{"formula": "SiPS2", "sg": "P2/m", "xc": "r2SCAN+rVV10", "atomic volume [Å3/atom]": 22.2}
{"formula": "Cs2Ba2Cu3F12", "sg": "C2/m", "xc": "GGA-PBE", "total magnetic moment per atom [μB per atom]": 0.16}
{"formula": "tetragonal AlMnSi", "sg": "I4mm", "xc": "GGA-PBE", "atomic volume [Å3/atom]": 12.2}
{"formula": "tetragonal In2Ba3O5F2", "sg": "I4/mmm", "xc": "r²SCAN", "total magnetic moment per atom [μB per atom]": 0.00}
{"formula": "tetragonal BeCaO2", "sg": "I-42d", "xc": "r²SCAN", "ρ_calc [g/cc]": 3.33, "energy relative to competing phases [meV per atom]": 186, "cohesive energy [eV per atom]": 5.79}
{"formula": "orthorhombic LiGe2N3", "sg": "Cmc21", "xc": "r²SCAN", "computed smallest valence-to-conduction band separation at the same k-point [eV]": 3.48, "lab value": "band gap = 4.16 eV"}
{"formula": "rhombohedral CrCoLa2O6", "sg": "R-3", "xc": "r2SCAN+U", "maximum local magnetic moment [μB]": 2.38, "spontaneous magnetization [T]": 0.31}
{"formula": "hexagonal BaH2", "case": "start: HSE06", "xc": "G0W0 from HSE06", "min. Eg^dir (G0W0, HSE06 start) [eV]": 4.87, "excess of the smallest direct quasiparticle bandgap over the fundamental one in one-shot GW from HSE06 [eV]": 1.09}
{"formula": "cubic IrPSe", "sg": "P213", "xc": "an optimally tuned hybrid (PBE-based)", "tuned SR EXX fraction [%]": 11.8, "⟨r²⟩ − ⟨r⟩² of the Wannier function used for tuning [Å²]": 1.87}
{"formula": "rhombohedral Ni3K2F12", "sg": "R-3m", "xc": "r2SCAN+U", "atomic volume [Å3/atom]": 13.7}
{"formula": "tetragonal PbPt8Pd", "sg": "I4/mmm", "xc": "r²SCAN", "computed band-gap energy [eV]": 0.00}
{"formula": "orthorhombic Ti2Sb", "sg": "Cmce", "xc": "GGA-PBE", "ρ_calc [g/cc]": 6.32, "energy relative to competing phases [meV per atom]": -21, "cohesive energy [eV per atom]": 4.90, "Fermi-level density of states [per eV per atom]": 0.82}